Experiment gives In3La (Pm-3m) a = 4.732 Å. We ran GGA-PBEsol on cubic In3La [#221] and found that its density is 7.709 g/cm³, its mean distance to the nearest neighbour is 3.327 Å, its lattice constant a is 4.704 Å and its mean distance from the La site to its 12 nearest neighbours is 3.327 Å. When tetragonal GeTe2 (germanium ditelluride) [#136] is calculated with GGA-PBE (remark: doubtful), the density is 5.768 g/cm³. When trigonal Al3B3N5As [#156] is calculated with rev-vdW-DF2, the density is 2.774 g/cm³, the mean distance to the nearest neighbour is 1.756 Å, the lattice constant a is 2.971 Å, the lattice constant c is 20.23 Å and the mean distance from the As site to its 3 nearest neighbours is 2.048 Å. When tetragonal ZrTiCa2O6 [#124] is calculated with GGA-PBEsol, the density is 4.352 g/cm³, the mean distance to the nearest neighbour is 2.064 Å, the lattice constant a is 5.471 Å, the lattice constant c is 8.039 Å and the mean distance from the Ca site to its 12 nearest neighbours is 2.790 Å. We ran GGA-PBE on cubic TiSnBa2O6 [#225] and found that its density is 6.477 g/cm³, its mean distance to the nearest neighbour is 2.187 Å, its lattice constant a is 8.198 Å and its mean distance from the Ba site to its 3 nearest neighbours is 2.899 Å. When trigonal Sc2CdSi2O8 [#165] is calculated with GGA-PBE, the density is 3.381 g/cm³, the mean distance to the nearest neighbour is 1.743 Å, the lattice constant a is 5.379 Å, the lattice constant c is 15.15 Å and the mean distance from the Cd site to its 6 nearest neighbours is 2.389 Å. We ran GGA-PBE on monoclinic SnCSi [#8] and found that its density is 5.165 g/cm³, its mean distance to the nearest neighbour is 2.095 Å, its lattice constant a is 12.30 Å, its lattice constant b is 3.484 Å, its lattice constant c is 5.190 Å and its β of the conventional cell is 113.3 °. Measurements on Ag2SiO3 (orthorhombic, P212121) find a density of 6070 kg/m³. We ran GGA-PBEsol on orthorhombic Ag2SiO3 (silver metasilicate) [#63] and found that its density is 5.685 g/cm³, its mean distance to the nearest neighbour is 1.805 Å, its lattice constant a is 9.149 Å, its lattice constant b is 6.787 Å, its lattice constant c is 5.491 Å and its mean distance from the Ag site to its 4 nearest neighbours is 2.440 Å. When rhombohedral SnTiMg2O6 [#146] is calculated with GGA-PBE, the density is 4.650 g/cm³, the mean distance to the nearest neighbour is 1.990 Å, the lattice constant a is 5.218 Å, the lattice constant c is 14.14 Å and the mean distance from the Ti site to its 6 nearest neighbours is 2.009 Å. When KScAlTaO6 [P4mm] is calculated with GGA-PBE, the density is 5.449 g/cm³, the mean distance to the nearest neighbour is 2.043 Å, the lattice constant a is 3.907 Å, the lattice constant c is 7.746 Å and the mean distance from the Sc site to its 4 nearest neighbours is 2.232 Å. We ran r2SCAN+D3(BJ) on trigonal WNbSe4 [#164] and found that its density is 7.706 g/cm³, its mean distance to the nearest neighbour is 2.562 Å, its lattice constant a is 3.376 Å, its lattice constant c is 25.88 Å and its mean distance from the Nb site to its 6 nearest neighbours is 2.579 Å. When half-Heusler NiHfSi (biaxially strained by -1.5% in the (001) plane) is calculated with GGA-PBE, the density is 9.284 g/cm³, the mean distance to the nearest neighbour is 2.489 Å, the shortest distance from Hf to its first shell of neighbours is 2.489 Å, the longest distance from Hf to its first shell of neighbours is 2.489 Å and the strain normal to the (001) plane is 1.134 %. When tetragonal Mn2CaPAs [#107] is calculated with GGA-PBEsol, the density is 5.439 g/cm³, the mean distance to the nearest neighbour is 2.420 Å, the lattice constant a is 3.803 Å, the lattice constant c is 10.80 Å and the mean distance from the Mn site to its 4 nearest neighbours is 2.298 Å. We ran r²SCAN on Nb3Ag [P2/m] and found that its density is 9.031 g/cm³, its mean distance to the nearest neighbour is 2.699 Å, its lattice constant a is 2.699 Å, its lattice constant b is 4.748 Å, its lattice constant c is 5.620 Å and its β of the conventional cell is 99.27 °. We ran GGA-PBEsol on rhombohedral GeSi4C5 [#160] and found that its density is 3.821 g/cm³, its mean distance to the nearest neighbour is 1.893 Å, its lattice constant a is 3.109 Å, its lattice constant c is 38.16 Å and its mean distance from the Ge site to its 4 nearest neighbours is 1.944 Å. Experimentally, NiLuSb (F-43m) has a = 6.226 Å (295 K, powder X-ray diffraction). When half-Heusler NiLuSb is calculated with GGA-PBE, the density is 9.580 g/cm³, the mean distance to the nearest neighbour is 2.715 Å, the lattice constant a is 6.270 Å and the mean distance from the Lu site to its 4 nearest neighbours is 2.715 Å.